1. Cu2Sb-type Mn2As: PBE cell volume per atom 13.8 Å³ per atom [measured: volume = 14.86 Å³/atom (diffraction)]
2. ZrHfBe10 (space group P6/mmm, hexagonal): PBE cell volume per atom 10.3 Å³ per atom
3. Ni2HfSi2 (space group I4/mmm, tetragonal): PBE cell volume per atom 13.7 Å³ per atom
4. fcc Sc: LDA cell volume per atom 22.5 Å³ per atom [measured: volume = 23.41 Å³/atom (diffraction)]
5. Zr2N (space group P4_2/mnm, tetragonal): PBEsol cell volume per atom 15.7 Å³ per atom
6. Ta2NbSb (space group Ama2): LAK cell volume per atom 19.1 Å³ per atom
7. HgCdS2 (space group P3m1, trigonal): PET-OMat-S+D3(BJ) (machine-learned potential) cell volume per atom 25.6 Å³ per atom
8. Cd12S9TeSe2 (space group P31m, trigonal): PET-OMat-S (machine-learned potential) cell volume per atom 27.5 Å³ per atom
9. Mg3SbAsP4 (space group P-43m, cubic): r²SCAN cell volume per atom 24.0 Å³ per atom
10. LaFe2P2 (space group I4/mmm): PBE cell volume per atom 16.0 Å³ per atom
11. Cu2Sb-type MnAlGe (space group P4/nmm): PBEsol cell volume per atom 14.5 Å³ per atom [measured: volume = 15.15 Å³/atom (diffraction)]
12. Rb2O6IBr (space group R3m, rhombohedral): PBEsol+D3(BJ) cell volume per atom 16.8 Å³ per atom
13. rock-salt PbSe (space group Fm-3m, cubic): PBEsol cell volume per atom 28.3 Å³ per atom [measured: volume = 28.45 Å³/atom (120 K, diffraction)]
14. body-centered cubic Ti: EAM (force field) cell volume per atom 17.8 Å³ per atom [measured: volume = 17.68 Å³/atom (298 K, diffraction)]
15. 1T-PtSe2 (space group P-3m1, trigonal): PBE+D3(BJ) cell volume per atom 19.7 Å³ per atom [measured: volume = 20.18 Å³/atom (diffraction)]
16. TlGaTe2 (space group I4/mcm): r²SCAN cell volume per atom 31.8 Å³ per atom [measured: volume = 30.48 Å³/atom (diffraction)]
17. PbSnSi4Ge6 (space group Pm, monoclinic): PBE cell volume per atom 24.8 Å³ per atom
18. diamond-cubic Ge (space group Fd-3m, cubic): GFN1-xTB (tight binding) cell volume per atom 24.4 Å³ per atom [measured: volume = 22.64 Å³/atom (298 K, diffraction)]
19. LaYZr2O7 (space group Imma): PBE cell volume per atom 14.0 Å³ per atom
20. half-Heusler CoZrSb: r²SCAN cell volume per atom 18.6 Å³ per atom
21. MoW2Ta (space group Cmm2, orthorhombic): PBEsol cell volume per atom 16.0 Å³ per atom
22. Ni2Co5Fe7 (space group Cmmm, orthorhombic): EAM (force field) cell volume per atom 11.4 Å³ per atom
23. ZnCd5O6 (space group C2/m, monoclinic): MACE-MPA-0 (machine-learned potential) cell volume per atom 13.0 Å³ per atom
24. AlScGaIn3N6 (space group Cm, monoclinic): MACE-MPA-0 (machine-learned potential) cell volume per atom 14.1 Å³ per atom